Computed values

Crystal & Symmetry & Functional & Volume per atom [Å3/atom] & lab value \\
\hline
SrB2S4 & R-3 & r²SCAN & 22.6 & volume = 21.93 Å³/atom (diffraction) \\
SrCa2MoO6 (strontium calcium molybdenum oxide) & P-1 & r²SCAN & 14.5 & - \\
Co2Ni3P3 (cobalt nickel phosphide) & Pbam & r²SCAN & 11.3 & - \\
AgIn(SO4)2 & C2/m & r2SCANh & 13.5 & - \\
Sc5Ti4N7 (scandium titanium nitride) & C2/m & DFT-LDA & 11.4 & - \\
Ga-III & I4/mmm & r²SCAN & 17.9 & Ga (Cmcm): volume = 18.68 Å³/atom (257 K, diffraction) \\
L11 NiCu & R-3m & r²SCAN & 10.9 & - \\
LaNb3O9 (lanthanum niobium oxide) & Pnma & r²SCAN & 12.2 & - \\
CsRbInGaO4 & I-4 & HSE & 18.8 & - \\
Ta3Mo3S2 (tantalum molybdenum sulfide) & Amm2 & r2SCAN+rVV10 & 16.8 & - \\
Ni-In-Sn compound Ni3In2Sn & Pmma & r²SCAN & 17.0 & - \\
MgBe6N4 (magnesium beryllium nitride) & R-3m & r²SCAN & 7.5 & - \\